With PW91, we obtain for the (100) surface plane of PdNiGeSi (space group Pmn2₁, orthorhombic) (3.5 Å thick film) an electron work function of 4.69 eV.
Calculations on the (010) surface plane of Si₂C (space group C222₁, orthorhombic) (11.0 Å thick film) with PBE (remark: doubtful: the cells may differ in a second way, such as a distortion that only some of them made, so their differences needn't come from the stated change) yield an electron work function of 4.73 eV.
With PBE, we obtain for the (101̄0) surface plane of Zr₂TiN₃ (space group P3̄m1, trigonal) (5.5 Å thick film) an electron work function of 2.99 eV.
With PBEsol, we obtain for the (111) surface plane of L12-ordered Fe₃Pt (4.2 Å thick film) an electron work function of 4.90 eV.
With r2SCAN, we obtain for a 2D form of ordered Zr₀.₅Ti₀.₅Se₂ (space group P2/m, monoclinic) (3-layer slab) (remark: doubtful) an electron work function of 5.44 eV.
Calculations on the (0001) surface plane of MnZn₃ (space group P6₃/mmc, hexagonal) (8.7 Å thick film) with AM05 yield an electron work function of 4.30 eV.
Calculations on the (100) surface of HfNiGeSi (space group Pmn21) (3.9 Å film) with PBEsol yield an electron work function of 4.53 eV.
With PBE, we obtain for a thin film exposing the (111) face of Al (thickness of about 12 Å, with substitution of the outermost Al by Sb) an electron work function of 4.10 eV.
With PBEsol, we obtain for the (111) surface plane of face-centered cubic Rh (6.6 Å thick film) an electron work function of 5.21 eV. As measured, it has a work function of 5.4 eV (fcc, (111) face).
Calculations on a 2D form of KYF₂I₂ (space group R3m, rhombohedral) (3-layer slab) with PBE+D3(BJ) (remark: doubtful) yield an electron work function of 6.43 eV.
With PBE, we obtain for the (10-10) surface of ZrTi2N3 (space group P-3m1) (10.7 Å film) an electron work function of 3.99 eV.
Calculations on the (110) surface of TiMo4 (space group I4/m) (5.0 Å film) with PBE yield an electron work function of 3.89 eV.